Computed values

Q: What does GW (G₀W₀@r2SCAN) give for Ag2InGaTe4 (I-4)?
A: The calculated least direct gap is 1.27 eV, the calculated band gap with spin-orbit coupling is 1.09 eV and the calculated least direct gap with spin-orbit coupling is 1.09 eV.
When AgGa0.5In0.5Te2 (alloy, I-42d) is measured, the band gap is 1.12 eV (film, 295 K, optical absorption edge).